{"formula": "orthorhombic Bi2Se3", "case": "uniaxial strain ε = +1.5% along [010]", "experimental value": "unstrained Bi2Se3 (R-3m): band gap = 0.3 eV (298 K)", "xc": "r2SCAN0", "calculated bandgap energy [eV]": 2.33}
{"formula": "ZnSc2YN", "sg": "P4/mmm", "xc": "DFT-HSE06", "remark": "without LO-TO splitting", "highest phonon wavenumber at q = 0 (without LO–TO splitting) [cm⁻¹]": 451}
{"formula": "AuSbO2", "sg": "R-3m", "xc": "DFT-PBEsol", "elastic constant C44 [GPa]": 5.64, "Voigt-Reuss-Hill Poisson ratio ν_VRH": 0.435, "polycrystalline P-wave velocity [km/s]": 3.880, "aggregate shear-wave velocity VS [km/s]": 1.319, "elastic Debye temperature θD [K]": 173.6}
{"formula": "LaMg2Lu", "sg": "Fm-3m", "xc": "DFT-HSE06", "electronic DOS in a window of about ±0.2 eV centered on the Fermi energy [states/eV per atom]": 0.777, "Fermi velocity averaged over the Fermi surface [10⁵ m/s]": 4.612}
{"formula": "Ta2Re", "sg": "I4/mmm", "xc": "DFT-PBEsol", "elastic Debye temperature θD [K]": 349.4}
{"formula": "cubic perovskite AlLaO3", "experimental value": "AlLaO3 (perovskite, R-3c): band gap = 5.6 eV", "xc": "DFT-HSE06", "calculated bandgap energy [eV]": 4.88}
{"formula": "Li8Pt", "sg": "I4/mmm", "case": "-3.6% (001) biaxial strain", "xc": "DFT-r2SCAN", "mass per unit volume [g/cm³]": 2.806, "mean NN distance [Å]": 2.572, "shortest bond length from Pt to its first coordination sphere [Å]": 2.603}
{"formula": "Sr2RhCoSi2", "sg": "P-4m2", "case": "+2.4% biaxial strain in the (001) plane", "xc": "DFT-r2SCAN", "length of lattice vector a [Å]": 4.080, "c [Å]": 8.826, "mass per unit volume [g/cm³]": 4.444, "mean NN distance [Å]": 2.646, "shortest bond length from Sr to its first coordination sphere [Å]": 3.250, "d_max from Sr to its first coordination shell [Å]": 3.345}
{"formula": "InAgCs2Cl6 double perovskite", "xc": "DFT (LDA)", "calculated bandgap energy [eV]": 0.64}
{"formula": "Pt12Mo", "sg": "Im-3", "xc": "DFT-r2SCAN", "mass per unit volume [g/cm³]": 19.66, "mean NN distance [Å]": 2.668, "length of lattice vector a [Å]": 7.439, "mean Pt-site bond distance (CN = 11) [Å]": 2.777}
{"formula": "IrLi2AgH6", "sg": "P-3m1", "xc": "DFT-PBEsol", "average volume per atom [Å³ per atom]": 10.3}
{"formula": "AlAu", "sg": "Cmmm", "xc": "rSCAN", "electronic DOS in a window of about ±0.2 eV centered on the Fermi energy [states/eV per atom]": 0.197, "Fermi velocity averaged over the Fermi surface [10⁵ m/s]": 13.79}
{"formula": "ZnBa2O3", "sg": "Immm", "case": "uniaxial strain ε = +2% along [100]", "xc": "GLLB-SC", "electron band mass [mₑ]": 0.49}
{"formula": "SrP", "sg": "Fm-3m", "experimental value": "SrP (P-62m): volume = 28.14 Å³/atom (diffraction)", "xc": "DFT-r2SCAN", "average volume per atom [Å³ per atom]": 29.9}
{"formula": "Mg4Hg3CdS2Se6", "sg": "Cm", "case": "uniaxial strain ε = -1% along [010]", "xc": "r2SCAN-L", "calculated bandgap energy [eV]": 0.57}
{"formula": "Rh5Y2P2", "sg": "P4/mmm", "xc": "PET-OMat-S (machine-learned potential)", "frequency of the lowest Γ-point optical mode (negative values denote imaginary frequencies) [cm⁻¹]": 94.33}
{"formula": "La3CuSnSe7", "sg": "P63", "case": "+2% biaxial strain in the (0001) plane", "xc": "DFT-HSE06", "calculated bandgap energy [eV]": 2.34}
{"formula": "Cu4IrTa", "sg": "F-43m", "xc": "DFT-PBEsol", "frequency of the lowest Γ-point optical mode (negative values denote imaginary frequencies) [cm⁻¹]": 96.55}
{"formula": "MnGeS3", "sg": "Cmcm", "xc": "DFT-r2SCAN", "electronic DOS in a window of about ±0.2 eV centered on the Fermi energy [states/eV per atom]": 0.448, "spin polarisation near the Fermi level [%]": 44.63, "highest spin magnetic moment among all atomic sites [μ_B]": 3.539}
{"formula": "NbZr8", "sg": "I4/mmm", "xc": "DFT-HSE06", "electronic DOS in a window of about ±0.2 eV centered on the Fermi energy [states/eV per atom]": 1.272}
{"formula": "Cu2AgCl4", "sg": "P-42m", "case": "at p = 1 GPa", "xc": "AM05", "remark": "doubtful: the average over energy may be far from the value at the Fermi level itself, and can even change the other way", "electronic DOS in a window of about ±0.2 eV centered on the Fermi energy [states/eV per atom]": 1.055}
{"formula": "Mg4FeHf", "sg": "F-43m", "xc": "mBEEF", "remark": "not the ground state", "E_f [eV/atom]": 0.43}
{"formula": "AuCu3-type Sn3La", "xc": "DFT (LDA)", "electronic DOS in a window of about ±0.2 eV centered on the Fermi energy [states/eV per atom]": 0.660, "Fermi velocity averaged over the Fermi surface [10⁵ m/s]": 6.203}
{"formula": "SnAu", "sg": "P6/mmm", "xc": "DFT (LDA)", "remark": "doubtful: it relaxed to a cell whose proportions differ from the given one's by over 8%", "electronic DOS in a window of about ±0.2 eV centered on the Fermi energy [states/eV per atom]": 0.468}
{"formula": "Al4Ga2N3As3", "sg": "P3m1", "case": "uniaxial strain ε = -0.8% along [1-100]", "xc": "DFT-PBEsol", "length of lattice vector a [Å]": 3.526, "c [Å]": 17.88, "mass per unit volume [g/cm³]": 4.411, "mean NN distance [Å]": 2.079, "shortest bond length from As to its first coordination sphere [Å]": 2.325, "d_max from As to its first coordination shell [Å]": 2.467}
{"formula": "PtCoF6", "sg": "R-3", "xc": "DFT-PBEsol", "remark": "doubtful", "mean NN distance [Å]": 1.968}
{"formula": "CsMn4O5F", "sg": "P-4m2", "xc": "PBE+U", "highest spin magnetic moment among all atomic sites [μ_B]": 4.300}
{"formula": "Sn2Pb3Se2Te3", "sg": "C2/m", "xc": "TASK", "remark": "doubtful", "electron band mass [mₑ]": 0.16}
{"formula": "Sc4As2SbSe", "sg": "P2/m", "case": "+2.4% (001) biaxial strain", "xc": "DFT-r2SCAN", "average volume per atom [Å³ per atom]": 22.4}
{"formula": "MnNi5Ga6", "sg": "Immm", "case": "+1% biaxial strain in the (001) plane", "xc": "DFT-PBEsol", "remark": "not the ground state", "d_max from Ga to its first coordination shell [Å]": 3.089, "(001) out-of-plane strain [%]": -0.957}
{"formula": "Al2GaPAs2", "sg": "Imm2", "xc": "DFT-PBEsol", "average volume per atom [Å³ per atom]": 22.0}
{"formula": "AuLaS2", "sg": "Pc", "xc": "DFT-r2SCAN", "E_f [eV/atom]": -1.58}